With PBEsol, we obtain for AlHf2 in No. 140 a density of states within about 0.2 eV of the Fermi level of 1.013 states/eV per atom, a Drude plasma energy (mean over directions) of 3.676 eV, a Drude plasma energy (in the basal plane) of 3.168 eV, a Drude plasma energy (along c) of 4.523 eV, a resistivity times mean free path, ρλ (mean over directions) of 12.67 10⁻¹⁶ Ω m² and a resistivity times mean free path, ρλ (in the basal plane) of 16.47 10⁻¹⁶ Ω m².
With r2SCAN, we obtain for hexagonal close-packed Lu (under an applied pressure of 8 GPa) a density of states within about 0.2 eV of the Fermi level of 1.428 states/eV per atom, a Drude plasma energy (mean over directions) of 4.842 eV, a Drude plasma energy (in the basal plane) of 4.036 eV, a Drude plasma energy (along c) of 6.145 eV, a resistivity times mean free path, ρλ (mean over directions) of 8.880 10⁻¹⁶ Ω m² and a resistivity times mean free path, ρλ (in the basal plane) of 13.11 10⁻¹⁶ Ω m².
In the lab, unstrained TiSi2 (Fddd) shows a plasma energy of 4.2 eV (Drude fit to optical constants). With PBEsol, we obtain for C54-TiSi2 (under biaxial strain of +2% in the (001) plane) a density of states within about 0.2 eV of the Fermi level of 0.361 states/eV per atom, a Drude plasma energy (mean over directions) of 4.999 eV, a resistivity times mean free path, ρλ (mean over directions) of 12.88 10⁻¹⁶ Ω m², an energy relative to the unstrained cell of 11.52 meV/atom and a mean in-plane stress, positive in tension of 6.408 GPa.
Experiment gives NbN (Fm-3m) a plasma energy of 7.17 eV (film, 295 K, Drude-Lorentz fit to published optical spectra) and a plasma energy of 8.89 eV (film, Drude-Lorentz fit to a published dielectric function). Calculations on WC-type NbN with PBEsol yield a density of states within about 0.2 eV of the Fermi level of 0.118 states/eV per atom, a Drude plasma energy (mean over directions) of 1.653 eV, a Drude plasma energy (in the basal plane) of 1.765 eV, a resistivity times mean free path, ρλ (mean over directions) of 57.02 10⁻¹⁶ Ω m², a resistivity times mean free path, ρλ (in the basal plane) of 50.99 10⁻¹⁶ Ω m² and a resistivity times mean free path, ρλ (along c) of 74.68 10⁻¹⁶ Ω m².
With optB86b-vdW, we obtain for NbTa2CN2 in No. 156 a density of states within about 0.2 eV of the Fermi level of 0.410 states/eV per atom.
With PBEsol, we obtain for RuNi in No. 123 a density of states within about 0.2 eV of the Fermi level of 1.298 states/eV per atom, a mean Fermi velocity of 3.922 10⁵ m/s, a shear modulus (Hill average) of 133.1 GPa, a Young's modulus (Hill average) of 346.1 GPa, an elastic constant C11 of 443.1 GPa and an elastic constant C12 of 214.5 GPa.
Calculations on cubic ReO3 in No. 221 (under an applied pressure of 10 GPa) with PBE yield a density of states within about 0.2 eV of the Fermi level of 0.206 states/eV per atom and a mean Fermi velocity of 9.087 10⁵ m/s.
Calculations on niggliite (SnPt) (under biaxial strain of -3.6% in the (0001) plane) with r2SCAN yield a density of states within about 0.2 eV of the Fermi level of 0.397 states/eV per atom, a mean Fermi velocity of 8.665 10⁵ m/s, a Drude plasma energy (mean over directions) of 7.331 eV, a Drude plasma energy (in the basal plane) of 7.856 eV, a Drude plasma energy (along c) of 6.149 eV and a resistivity times mean free path, ρλ (mean over directions) of 10.26 10⁻¹⁶ Ω m².
With LDA, we obtain for B2 RuTi a density of states within about 0.2 eV of the Fermi level of 0.265 states/eV per atom, a mean Fermi velocity of 7.308 10⁵ m/s, a Drude plasma energy (mean over directions) of 5.087 eV and a resistivity times mean free path, ρλ (mean over directions) of 13.84 10⁻¹⁶ Ω m².
With PBEsol, we obtain for GeP3 in R-3m a density of states within about 0.2 eV of the Fermi level of 0.217 states/eV per atom.
Measurements on unstrained NiSi2 (Fm-3m) find a plasma energy of 4.6 eV (Drude fit to optical constants). With PBE, we obtain for NiSi2 in Fm-3m (+4.5% shear strain between [001] and [110]) a density of states within about 0.2 eV of the Fermi level of 0.309 states/eV per atom, a mean Fermi velocity of 6.523 10⁵ m/s, a Drude plasma energy (mean over directions) of 5.708 eV, a resistivity times mean free path, ρλ (mean over directions) of 12.06 10⁻¹⁶ Ω m², an energy relative to the unstrained cell of 5.592 meV/atom and a shear stress of 3.206 GPa.
With WC, we obtain for hcp Hf in P63/mmc (at 6 GPa) a density of states within about 0.2 eV of the Fermi level of 0.782 states/eV per atom and a mean Fermi velocity of 3.481 10⁵ m/s.
With r2SCAN+SOC, we obtain for C15 Rh2La in No. 227 a density of states within about 0.2 eV of the Fermi level of 0.473 states/eV per atom.
Calculations on β-brass (ZnCu) in No. 221 with PBEsol yield a density of states within about 0.2 eV of the Fermi level of 0.244 states/eV per atom, a mean Fermi velocity of 12.89 10⁵ m/s, a Drude plasma energy (mean over directions) of 9.752 eV and a resistivity times mean free path, ρλ (mean over directions) of 7.030 10⁻¹⁶ Ω m².
With r2SCAN, we obtain for beta-AlLi a density of states within about 0.2 eV of the Fermi level of 0.134 states/eV per atom.
Calculations on PdHf2 in No. 139 (under biaxial strain of +1% in the (001) plane) with revPBE yield a density of states within about 0.2 eV of the Fermi level of 0.652 states/eV per atom, a mean Fermi velocity of 4.495 10⁵ m/s, an energy relative to the unstrained cell of 1.521 meV/atom and a mean in-plane stress, positive in tension of 1.527 GPa.
With revTPSS, we obtain for CrB-type CaSi a density of states within about 0.2 eV of the Fermi level of 0.453 states/eV per atom.
Calculations on rock-salt LaTe in No. 225 with PBE yield a density of states within about 0.2 eV of the Fermi level of 0.598 states/eV per atom and a mean Fermi velocity of 8.046 10⁵ m/s.
Calculations on NiAs-type CuSn with vdW-DF-cx yield a density of states within about 0.2 eV of the Fermi level of 0.320 states/eV per atom and a mean Fermi velocity of 11.41 10⁵ m/s.
Calculations on B19 WIr in Pmma with PBE yield a density of states within about 0.2 eV of the Fermi level of 0.624 states/eV per atom and a mean Fermi velocity of 5.724 10⁵ m/s.
Calculations on PbH2 in No. 136 with PBEsol yield a density of states within about 0.2 eV of the Fermi level of 0.139 states/eV per atom, an elastic constant C11 of 31.79 GPa, an elastic constant C12 of 32.14 GPa, an elastic constant C13 of 29.15 GPa, an elastic constant C33 of 84.08 GPa and an elastic constant C44 of 11.17 GPa.
With PBEsol, we obtain for A15 V3Si in Pm-3n (on the lattice of V3Co) a density of states within about 0.2 eV of the Fermi level of 1.446 states/eV per atom.
With r2SCAN, we obtain for tetragonal Pt2Si a density of states within about 0.2 eV of the Fermi level of 0.236 states/eV per atom, a mean Fermi velocity of 11.19 10⁵ m/s, a Drude plasma energy (mean over directions) of 7.411 eV, a Drude plasma energy (in the basal plane) of 6.200 eV, a Drude plasma energy (along c) of 9.374 eV and a resistivity times mean free path, ρλ (mean over directions) of 10.87 10⁻¹⁶ Ω m².
Calculations on rock-salt ZrC in Fm-3m (+0.75% biaxial strain in the (001) plane) with rev-vdW-DF2 yield a density of states within about 0.2 eV of the Fermi level of 0.153 states/eV per atom, a mean Fermi velocity of 5.577 10⁵ m/s, an energy relative to the unstrained cell of 2.403 meV/atom and a mean in-plane stress, positive in tension of 3.932 GPa.
With AM05, we obtain for TaW3 in Pm-3m a density of states within about 0.2 eV of the Fermi level of 1.355 states/eV per atom and a mean Fermi velocity of 3.683 10⁵ m/s.
Calculations on W2Ta in No. 164 with LDA yield a density of states within about 0.2 eV of the Fermi level of 0.423 states/eV per atom and a mean Fermi velocity of 7.928 10⁵ m/s.
With PBEsol, we obtain for AlCuRh2 in No. 123 (constrained to the Pt2CuAl lattice) a density of states within about 0.2 eV of the Fermi level of 1.214 states/eV per atom and a mean Fermi velocity of 2.732 10⁵ m/s.
With r2SCAN, we obtain for Cu2La in No. 191 a density of states within about 0.2 eV of the Fermi level of 0.585 states/eV per atom, a mean Fermi velocity of 5.694 10⁵ m/s, a shear modulus (Hill average) of 16.89 GPa, a Young's modulus (Hill average) of 47.01 GPa, an elastic constant C11 of 108.7 GPa and an elastic constant C12 of 81.75 GPa.
In the lab, unstrained In (I4/mmm) shows a plasma energy of 10.9 eV (unrestricted Drude plus two-Lorentz fit). Calculations on In in No. 139 (under uniaxial strain of -2.4% in the [100] direction) with PBE+D3 yield a density of states within about 0.2 eV of the Fermi level of 0.447 states/eV per atom, a mean Fermi velocity of 14.59 10⁵ m/s, a Drude plasma energy (mean over directions) of 10.45 eV and a resistivity times mean free path, ρλ (mean over directions) of 7.260 10⁻¹⁶ Ω m².
With PBEsol, we obtain for HfZr2CN2 in P-3m1 a density of states within about 0.2 eV of the Fermi level of 0.284 states/eV per atom, a shear modulus (Hill average) of 174.8 GPa, a Young's modulus (Hill average) of 427.5 GPa, an elastic constant C11 of 483.6 GPa, an elastic constant C12 of 133.1 GPa and an elastic constant C13 of 157.8 GPa.
With PBEsol, we obtain for Al3Lu in No. 221 (constrained to the ScAl3 lattice) a density of states within about 0.2 eV of the Fermi level of 0.298 states/eV per atom, a mean Fermi velocity of 8.022 10⁵ m/s, a Drude plasma energy (mean over directions) of 6.165 eV and a resistivity times mean free path, ρλ (mean over directions) of 13.02 10⁻¹⁶ Ω m².
With r2SCAN, we obtain for rock-salt HfC a density of states within about 0.2 eV of the Fermi level of 0.121 states/eV per atom.